First-principles data

Task: estimate the vdW-DF-cx result for HgSnSeTe (space group R3m, No. 160).
Answer: calculated band gap 0.0 eV

Task: estimate the LAK result for CrMo7N8 (chromium molybdenum nitride) (space group P3m1, No. 156).
Answer: calculated band gap 0.0 eV

Task: estimate the r2SCAN meta-GGA result for Hf2VO6 (hafnium vanadium oxide) (space group P-3m1, No. 164).
Answer: calculated band gap 0.0 eV

Q: What does DFT-LDA give for ordered Mg0.5Zn0.5O (space group R-3m, No. 166) (+2% strain applied along the [0001] axis)?
A: The calculated band gap is 2.1 eV.
In experiments on Mg0.5Zn0.5O (alloy), the band gap is 4.5 eV (film).

Task: estimate the r2SCAN meta-GGA result for ordered Cd0.5Hg0.5Se (space group P3m1, No. 156) (remark: doubtful: so small a gap may close between the k-points).
Answer: calculated band gap 0.1 eV

Task: estimate the GGA-PBEsol result for intermetallic Ag7Cd (space group Cmmm, No. 65) ((010) in-plane biaxial strain of +2%, no out-of-plane cell relaxation).
Answer: calculated band gap 0.0 eV

Task: estimate the DFT-LDA result for AlBNAs (space group R3m, No. 160) (at 0.5 gigapascals).
Answer: calculated band gap 0.0 eV

Q: What does revPBE give for vacancy-ordered double perovskite Cs2TeCl6 (-1.5% strain applied along the [110] axis)?
A: The calculated band gap is 2.7 eV.
In the lab, unstrained Cs2TeCl6 (Fm-3m) shows an optical gap of 3.15 eV (powder, 300 K, UV-vis absorption).

Task: estimate the PBE+D4 result for CdSiN2 (space group R3m, No. 160) (cell parameters taken from ZnSiN2).
Answer: calculated band gap 0.3 eV

Task: estimate the GGA-PBEsol result for SnGeSi10 (space group Cm, No. 8) (ε_biax = +2.4% in the (001) plane).
Answer: calculated band gap 0.2 eV

Task: estimate the revTPSS result for Ti2ZrVSi4 (titanium zirconium vanadium silicide) (space group Pmmm, No. 47).
Answer: calculated band gap 0.0 eV

Task: estimate the DFT-LDA result for GaBP2 (space group P-4m2, No. 115) (remark: doubtful: the gap is so narrow that the bands may be crossed or inverted).
Answer: calculated band gap 0.1 eV

Q: What does GGA-PBEsol give for RuCoGeSi (space group P4mm, No. 99) (ε_biax = -2% in the (110) plane)?
A: The calculated band gap is 0.0 eV.

Task: estimate the LAK result for YScAl2N4 (yttrium scandium aluminum nitride) (space group Pmm2, No. 25).
Answer: calculated band gap 1.5 eV

Task: estimate the HSE06@PBE result for W3MoS8 (space group Pmm2).
Answer: calculated band gap 1.3 eV
In the lab, Mo0.25W0.75S2 (alloy, P63/mmc) shows an optical gap of 1.9 eV (1 layer, reflectance contrast at room temperature).

Task: estimate the PBE0 result for GaIn2P2As (space group P3m1, No. 156).
Answer: calculated band gap 1.3 eV

Q: What does GW (G₀W₀@PBE) give for K2NiF4-type PbBa2O4?
A: The calculated band gap is 2.1 eV.
As measured, it has a band gap of 1.7 eV (tetragonal, powder).

Task: estimate the GGA-PBEsol result for cubic TiPbO3 (space group Pm-3m, No. 221) (at 4 gigapascals).
Answer: calculated band gap 1.6 eV

Task: estimate the rev-vdW-DF2+U result for Cd2FeClBr5 (space group P3m1).
Answer: calculated band gap 0.0 eV

Task: estimate the GGA-PBEsol result for Re3Ga (space group Cmcm).
Answer: calculated band gap 0.0 eV

Task: estimate the HSE06@PBE result for spinel Y2CdSe4 (space group Fd-3m, No. 227) (shear strain of +1.5% between the [110] and [001] directions).
Answer: calculated band gap 1.5 eV

Task: estimate the r2SCAN+rVV10 result for TaNbO5 (tantalum niobium oxide) (space group I4mm, No. 107).
Answer: calculated band gap 1.7 eV

Task: estimate the r2SCAN0 result for VF2 (vanadium fluoride) (space group P4_2/mnm, No. 136) (ε_biax = -0.5% in the (001) plane).
Answer: calculated band gap 4.3 eV

Q: What does GGA-PBEsol give for chalcopyrite ZnGeAs2 (+1.5% strain applied along the [001] axis)?
A: The calculated band gap is 0.0 eV.
As measured, unstrained ZnGeAs2 (chalcopyrite, I-42d) has a band gap of 1.16 eV.